DFT results

Formula, Space group, System, Method, Remark, Work function φ [eV], measured
trigonal PdCo(10-10) surface, P-3m1, 9.1 Å film, LDA, -, 5.35, -
hexagonal iron telluride(11-20) surface, P6_3/mmc, 8.0 Å film, LDA, -, 4.79, "FeTe (P4/nmm): work function 4.43 eV (film, 10 layers, (001) face, UPS)"
rhombohedral Al2AgNi(11-20) surface, R3m, 5.7 Å film, r2SCAN, -, 4.39, -
carbon (C), -, sheet, HSE06, doubtful, 4.27, -
CuAl4, C2/m, "(001) surface, 5.9 Å film", r2SCAN, -, 4.45, -
NbWGe2Si2, -, "(100) film, about 12 Å thick (on the ordered crystal's own axes), with V for the outermost Ge", rev-vdW-DF2, -, 4.29, -
tetragonal Ga2NbSc(110) surface, P4/mmm, 4.1 Å film, PBE, -, 3.63, -
orthorhombic ordered PtGe0.5Si0.5(100) surface, Pmma, 7.5 Å film, LDA, -, 5.22, -